First-principles data

Compound, Space group, Method, V/N [Å³/atom], experimental value
Si6P3H11, P1, r2SCAN meta-GGA, 17.8, -
Sr2(OH)3F, "P2_1, No. 4", r²SCAN+rVV10, 11.6, -
NaSrSb, "P6_3/mmc, No. 194", r2SCAN meta-GGA, 31.3, -
CsAg2GaF6, "R3, No. 146", r²SCAN+rVV10, 15.6, -
β-tin Ge, I41/amd, r²SCANh, 18.5, "Ge (Fd-3m): volume = 22.63 Å³/atom (298 K, diffraction)"
CaLa2MnO6, "P2_1/c, No. 14", DFT (PBE), 13.3, -
YInS2, "R-3m, No. 166", HSEsol, 24.8, -
BaMg2(PO4)2, "R-3, No. 148", r2SCAN meta-GGA, 12.1, -
AgCuF3, "Pnma, No. 62", r2SCAN meta-GGA, 12.5, -
LiVO3, "C2, No. 5", r²SCAN+U, 13.4, -
LiTaTeO6, R3, r2SCAN meta-GGA, 11.3, -
MgAl2ZrN4, "I-4, No. 82", r2SCAN meta-GGA, 12.2, -